Simulation summary

When TiNiSb (F-43m) is measured, the volume is 16.87 Å³/atom (diffraction). When TiNiSb [#216] is calculated with DFT (PBE), the volume is 17.6 Å³/atom.
When Hf5Sn3 (P63/mcm) is measured, a = 8.391, c = 5.823 Å (diffraction). When Hf5Sn3 [P63/mcm] is calculated with vdW-DF3-opt2, the lattice constant a is 8.380 Å and the lattice constant c is 5.677 Å.
We ran HSEsol on Rb(H2SeO3)(HSeO3) [#19] and found that its energy of formation is -1.11 eV/atom.
When Ca2MgSi2O7 (P-421m) is measured, the static permittivity is 8 (along c, 295 K, capacitance). We ran RPBE on melilite-type Ca2MgSi2O7 and found that its static permittivity is 13.6.
Experimentally, Mg2Si (Fm-3m) has a refractive index of 4 (at 550 nm, approximate value). We ran revPBE on Mg2Si [Fm-3m] (remark: of the electrons alone, at long wavelengths) and found that its refractive index is 3.91 and its birefringence is 0.000.
As measured, SnCl2 (Pnma) has a band gap of 3.9 eV (300 K, diffuse reflectance). When PbCl2-type SnCl2 (at the r2SCAN+rVV10 geometry) is calculated with B3LYP (remark: it relaxed far from the starting structure), the calculated band gap is 4.40 eV.
As measured, S (R-3) has a = 10.9, c = 4.27 Å (rhombohedral). We ran vdW-DF3-opt2 on rhombohedral S [#148] and found that its lattice constant a is 10.572 Å and its lattice constant c is 4.137 Å.
Experimentally, TiSi2 (Fddd) has a = 4.8, b = 8.268, c = 8.552 Å (diffraction, on the paper's own axes). When C54-TiSi2 is calculated with r2SCANh, the lattice constant a is 4.773 Å, the lattice constant b is 8.214 Å and the lattice constant c is 8.480 Å.
When BaTm2ZnO5 (Pnma) is measured, the static permittivity is 16.1 (at 9.9 GHz). We ran B3LYP on BaTm2ZnO5 [Pnma] and found that its static permittivity is 20.5.
We ran vdW-DF2 on KB3O5 [#14] and found that its calculated least direct gap is 4.86 eV.
In experiments on BaMn2P2 (I4/mmm), a = 4.037, c = 13.061 Å. When BaMn2P2 [#139] is calculated with PBE+D3, the lattice constant a is 3.758 Å and the lattice constant c is 12.659 Å.
We ran r2SCANh on KIn(TeO3)2 [Pnma] (on the r2SCAN structure) and found that its calculated band gap is 4.02 eV.
In experiments on CeIn3 (Pm-3m), the ordered moment is 0.48 μB (for Ce, neutron diffraction). When CeIn3 [#221] is calculated with rev-vdW-DF2, the spin moment of Ce is 0.81 μB.
Measurements on NbC (Fm-3m) find a formation enthalpy of -33.4 kcal/mol (298 K). We ran PBE+D3 on rock-salt NbC and found that its energy of formation is -0.59 eV/atom.
In experiments on Tl2O (R-3m), the volume is 22.51 Å³/atom (diffraction). When Tl2O [#166] is calculated with DFT-LDA, the volume is 21.1 Å³/atom.
When KTP-type RbTiO(AsO4) is calculated with HSE06+D3, the static permittivity is 17.8.
We ran HSEsol on α-Bi2O2(SeO3) [Aem2] and found that its calculated least direct gap is 4.20 eV.
When BiOCl (P4/nmm) is measured, the formation enthalpy is -366.9 kJ/mol (298.15 K). When tetragonal BiOCl [#129] is calculated with B3LYP (remark: it relaxed far from the starting structure), the energy of formation is -1.24 eV/atom.
In the lab, SrHfO3 (Pnma) shows a = 4.069 Å (perovskite, on the paper's own axes). We ran revPBE+D3 on SrHfO3 [#62] and found that its lattice constant a is 5.816 Å, its lattice constant b is 8.185 Å and its lattice constant c is 5.778 Å.
We ran r2SCAN0 on C14 LaOs2 and found that its energy of formation is -0.03 eV/atom.
When Ba3Dy2P4S16 [#60] is calculated with DFT-LDA (remark: 4f levels left out), the calculated band gap is 2.17 eV.
In the lab, HoMnO3 (P63cm) shows an ordered moment of 3.5 μB (hexagonal YMnO3 type, for Mn, neutron diffraction). When h-HoMnO3 is calculated with hybrid DFT (HSE06) (remark: 4f moments left out), the spin moment of Mn is 3.24 μB.
Measurements on CuSe (P63/mmc) find a = 3.94, c = 17.25 Å (klockmannite, approximately B18 type, subcell; superstructure a'=12a). We ran revPBE on klockmannite CuSe [#194] and found that its lattice constant a is 4.065 Å and its lattice constant c is 17.714 Å.
In the lab, PbMoO4 (I41/a) shows a shear modulus of 25.05 GPa (298 K, Hill average from single-crystal elastic constants, ultrasonic pulse), a Young's modulus of 66 GPa, a Poisson's ratio of 0.342 (298 K, Hill average from single-crystal elastic constants, ultrasonic pulse), a C11 of 108 GPa (experiment of Gabrielyan 1975), a C12 of 61.9 GPa (single crystal) and a C13 of 53 GPa (ultrasound velocities). When wulfenite (PbMoO4) [#88] is calculated with AM05, the isotropic shear modulus is 24.6 GPa, the isotropic Young's modulus is 66.0 GPa, the isotropic Poisson's ratio is 0.340, the elastic constant C11 is 105 GPa, the elastic constant C12 is 62.0 GPa and the elastic constant C13 is 49.8 GPa.
Measurements on BAs (F-43m) find a shear modulus of 128 GPa (zincblende, single crystal, averaged), a Young's modulus of 388 GPa (cubic, single crystal), a Poisson's ratio of 0.22 (cubic), a C11 of 285 GPa (cubic, single crystal, 298 K) and a C12 of 79.5 GPa (zinc blende, single crystal, from C11 and literature bulk modulus). We ran rVV10 on cubic BAs [#216] and found that its isotropic shear modulus is 123 GPa, its isotropic Young's modulus is 278 GPa, its isotropic Poisson's ratio is 0.133, its elastic constant C11 is 259 GPa, its elastic constant C12 is 60.1 GPa and its elastic constant C13 is 60.1 GPa.
We ran r2SCANh on Ca2Mg5Si8O22(OH)2 [#12] and found that its calculated band gap is 6.73 eV.
When Na2SO3 (P-3) is measured, the volume is 13.10 Å³/atom (diffraction). We ran r2SCAN+rVV10 on Na2SO3 [#147] and found that its volume is 12.7 Å³/atom.
Measurements on EuO (Fm-3m) find a = 5.144 Å (rock salt, 300 K). When rock-salt EuO is calculated with optB88-vdW, the lattice constant a is 5.040 Å.
We ran DFT (r2SCAN) on columbite MgNb2O6 (at the r2SCAN+rVV10 geometry) (remark: of the electrons alone, at long wavelengths) and found that its refractive index is 2.14 and its birefringence is 0.201.
In experiments on Na2B4O7 (P-1), the formation enthalpy is -2.624 eV/atom (triclinic, 298 K). When α-Na2B4O7 is calculated with DFT (r2SCAN), the energy of formation is -2.53 eV/atom.
In experiments on CuFe2S3 (Pnma), the ordered moment is 3.2 μB (for Fe, roughly). When cubanite (CuFe2S3) [Pnma] is calculated with optB88-vdW, the spin moment of Fe is 2.70 μB.
Measurements on NbCo2 (Fd-3m) find a = 6.784 Å (X-ray powder diffraction). We ran LAK on C15 NbCo2 and found that its lattice constant a is 6.968 Å.